Computed values

Calculations on B2NP (space group Cm) (-1.5% uniaxial strain along [010]) with PET-OMat-S+D3(BJ) (machine-learned potential) yield a volume per atom of 9 Å³/atom.
With MACE-MPA-0 (machine-learned potential), we obtain for Ta2WCu (space group P4/mmm) a volume per atom of 16 Å³/atom.
Calculations on L12 scandium trialuminide with PBEsol yield a volume per atom of 17 Å³/atom.
With PBEsol, we obtain for TlY (space group R-3m) a volume per atom of 26 Å³/atom. Experiment gives TlY (Pm-3m) a volume of 26.39 Å³/atom (diffraction).
With PBEsol, we obtain for CdPbS2 (space group P-4m2) a volume per atom of 29 Å³/atom.
With PBE+D3(BJ), we obtain for zinc-blende ZnO (+2% uniaxial strain along [001]) a volume per atom of 12 Å³/atom. In the lab, unstrained ZnO (P63mc) shows a volume of 11.90 Å³/atom (298 K, diffraction).
Calculations on CdZnSSe (space group R3m) with MS2 yield a volume per atom of 24 Å³/atom.
Calculations on delta′-NbN (space group P63/mmc) (+2% biaxial strain in the (0001) plane) with PBE yield a volume per atom of 11 Å³/atom. Measurements on unstrained NbN (P63/mmc) find a volume of 10.55 Å³/atom (diffraction).
With PBEsol, we obtain for tantalum phosphide (space group P-6m2) a volume per atom of 15 Å³/atom.
Calculations on rock-salt lead(II) telluride (space group Fm-3m) (at 3 GPa) with LDA yield a volume per atom of 31 Å³/atom. When PbTe (Fm-3m) at ambient pressure is measured, the volume is 33.36 Å³/atom (120 K, diffraction).
Calculations on rock-salt titanium monocarbide with PBE yield a volume per atom of 10 Å³/atom. When it is measured, the volume is 10.13 Å³/atom (diffraction).
With MEAM (force field), we obtain for fcc copper a volume per atom of 12 Å³/atom. Experiment gives it a volume of 11.81 Å³/atom (diffraction).
With optB86b-vdW, we obtain for InScN2 (space group R-3m) a volume per atom of 12 Å³/atom.
Calculations on AlSc2N3 (space group P-3m1) with PBEsol yield a volume per atom of 10 Å³/atom.
Calculations on TaTiB2 (space group P4/mmm) with PBEsol yield a volume per atom of 12 Å³/atom.
Calculations on PtRhCu2 (space group P4mm) with PBE yield a volume per atom of 13 Å³/atom.